We ran hybrid DFT (HSE06) on Na2InGaSe4 (space group I-4) and found that its unit-cell edge length a is 6.645 angstrom, its unit-cell edge length c is 10.44 angstrom, its D_calc is 3.938 g cm⁻³, its nearest-neighbor distance averaged over all atoms is 2.557 angstrom, its minimum first-shell coordination distance d_min of Ga is 2.415 angstrom and its d_max from Ga to its first coordination shell is 2.415 angstrom.
We ran DFT (r2SCAN) on Al7P5As2 (space group R3m, rhombohedral) and found that its mean atomic volume is 21.2 Å^3/atom.
When CuRu2Mo (space group P4/mmm, tetragonal) is calculated with DFT (r2SCAN), the DOS within ~0.2 eV of EF is 0.590 states/eV per atom, the Fermi-surface average of vF is 3.714 10⁵ m/s, the intraband plasma frequency ωp (isotropic average) is 4.388 eV, the intraband plasma frequency ωp (E ∥ ab) is 4.860 eV, the c-axis unscreened plasma energy is 3.247 eV and the ρ0λ averaged over transport directions is 12.11 10⁻¹⁶ Ω m².
When MgAg5Ca (space group I-4m2, tetragonal) is calculated with hybrid DFT (HSE06), the enthalpy of formation is -0.20 eV atom⁻¹.
When unstrained Mn2B (I4/mcm) is measured, the volume is 9.29 Å³/atom (diffraction). We ran MS0 on dimanganese boride (space group I4/mcm, tetragonal) ((100)-plane biaxial strain: +2%) and found that its mean atomic volume is 8.6 Å^3/atom.
We ran r2SCAN+rVV10 on NbTa3As4O4 (space group P1, triclinic) and found that its mean atomic volume is 15.5 Å^3/atom.
We ran GW (G₀W₀@HSE06) on Zr2HfSe6 (space group P-31m, trigonal) and found that its computed band gap is 1.19 eV.
We ran hybrid DFT (HSE06) on zirconium germanate (space group Cmmm, orthorhombic) ((001)-plane biaxial strain: +3%) and found that its computed band gap is 2.97 eV.